First-principles data

According to DFT (PBEsol), BeZn3S2Se2 (No. 160) has a Debye temperature from elastic constants of 344.1 K. According to PET-OMat-S (machine-learned potential), Cr2Fe2PtNi3 (No. 107) has a cell volume per atom of 11.8 Å³/atom. At the TASK level, Y2S2Se (Immm) (on the lattice of Bi2S2Se) shows an effective mass of electrons of 0.57 m_0. According to r2SCANh, SrIn2SnO6 (R-3) (+1% biaxial strain in the (0001) plane) has a calculated direct gap Eg,dir of 3.705 eV. At the DFT (PBEsol) level, KTlAu2I4 (No. 23) shows a cell volume per atom of 36.5 Å³/atom. At the PET-OMat-S (machine-learned potential) level, Pb4MgSe3Te2 (No. 166) shows a heat of formation of -0.59 eV per atom. According to DFT (PBEsol), Co3GaAl2 (No. 139) (I4/mmm-ordered, unlike-pair fraction 56%) has a R(589 nm) of 47.72 %, a 589 nm refractive index of 2.666, an extinction coefficient at 589 nm of 2.638, a 193 nm refractive index of 2.632 and an extinction coefficient at 193 nm of 2.417. According to optB88-vdW, Au7In2Ga2 (No. 12) has a N(E) within ~0.4 eV of EF of 0.283 states/eV per atom. At the HSE06 hybrid DFT level, Cs2HfBr5I (I4mm) shows a calculated Eg of 3.71 eV. According to HISS, UPd2Al3 (P6/mmm) (remark: not the ground state) has a N(E) within ~0.2 eV of EF of 0.320 states/eV per atom, a spin polarisation of the electronic states near the Fermi level of -14.10 % and a maximum atom-resolved spin moment of 2.660 μB. Measurements on UPd2Al3 (P6/mmm) find an ordered moment of 0.85 μB (hexagonal, for U). At the DFT (PBEsol) level, YGaO3 (R3c) shows a heat of formation of -2.80 eV per atom. At the r2SCAN meta-GGA level, BaSrCuP2 (No. 36) ((001) biaxial strain, ε = -1%) shows a lattice constant a of 4.099 Å, a unit-cell parameter b of 17.46 Å, a lattice parameter c of 7.539 Å, a mass density of 4.314 g/cc, an average nearest-neighbor distance of 2.630 Å and a shortest Sr–X distance (X in the first shell) of 3.074 Å. According to PBEsol+D3(BJ), CsNa2SbSe4 (No. 121) has a hole eff. mass (directional harmonic avg.) of 1.676 m_0. At the HSE06 hybrid DFT level, Cd3MnS3Se (Amm2) (-1% biaxial strain in the (001) plane) shows a calculated Eg of 1.91 eV. According to rVV10, C6H2F4O2 (P21/c) (+3% biaxial strain in the (010) plane, other dimensions held) (remark: doubtful) has a hole eff. mass (directional harmonic avg.) of 7.806 m_0. At the r2SCAN meta-GGA level, Hf4CdC2As (No. 187) (remark: doubtful: two programs disagree under PBEsol) shows an extinction coefficient at 589 nm of 2.353. According to vdW-DF3-opt2, BiAlO3 (No. 160) has a hole eff. mass (directional harmonic avg.) of 1.418 m_0. At the DFT (PBEsol) level, infinite-layer CaFeO2 (No. 123) (4 GPa) shows a net magnetization of 0.70 Bohr magnetons per atom. According to vdW-DF3-opt2, ordered Al0.75Ga0.25O (No. 5) ((001) biaxial strain, ε = -2%) has a hole eff. mass (directional harmonic avg.) of 1.088 m_0. At the r2SCAN meta-GGA level, UZn2Ge2 (No. 139) shows a net magnetization of 0.50 Bohr magnetons per atom. According to r2SCANh, MgPbP2 (I-42d) (+0.8% uniaxial strain along [001]) has an onset of the high-absorption region (α ≥ 10/μm) of 1.954 eV, a R(589 nm) of 40.95 %, a 589 nm refractive index of 4.338, an extinction coefficient at 589 nm of 0.942, a 193 nm refractive index of 1.672 and an extinction coefficient at 193 nm of 2.413. At the DFT-LDA level, BaHSI (No. 186) shows a heat of formation of -1.61 eV per atom. According to r2SCAN meta-GGA, Li2ZnBr2I2 (No. 1) has an effective mass of electrons of 0.42 m_0. At the vdW-DF3-opt1 level, Hf3Co2Ni2Si5 (No. 25) (12 GPa) shows a N(E) within ~0.4 eV of EF of 0.574 states/eV per atom. At the GFN1-xTB (tight binding) level, Ga4TiO8 (No. 12) (strained +4.5% in shear between [001] and [010]) (remark: doubtful: it relaxed to a cell whose proportions differ from the given one's by over 8%) shows an energy relative to the unstrained structure of 2.686 meV per atom and a stress in shear of 1.507 GPa. According to r2SCAN meta-GGA, ordered Cd0.5Hg0.25Zn0.25S (No. 1) has an effective mass of electrons of 0.13 m_0. According to DFT (PBEsol), Sc4Ir3 (No. 166) (+0.5% [11-20] uniaxial strain) has a cell volume per atom of 18.2 Å³/atom. At the DFT (PBEsol) level, Ti5Co2 (C2/c) (-1% uniaxial strain along [010]) shows a cell volume per atom of 14.8 Å³/atom. According to HSE06 hybrid DFT, La3TiO4Cl5 (No. 62) ((100) biaxial strain, ε = -1%) has a cell volume per atom of 19.2 Å³/atom. According to DFT (PBEsol), Sr2FePbO6 (No. 87) (remark: not the ground state) has a net magnetization of 0.33 Bohr magnetons per atom. According to SevenNet-0 (machine-learned potential), VMnAl2 (No. 123) ((001) biaxial strain, ε = +1.5%) has an energy relative to the unstrained structure of 1.651 meV per atom and an average in-plane normal stress (+ tensile, − compressive) of 1.125 GPa. At the r2SCAN+D3(BJ) level, Al3Se2S (P3m1) shows an effective mass of electrons of 0.54 m_0.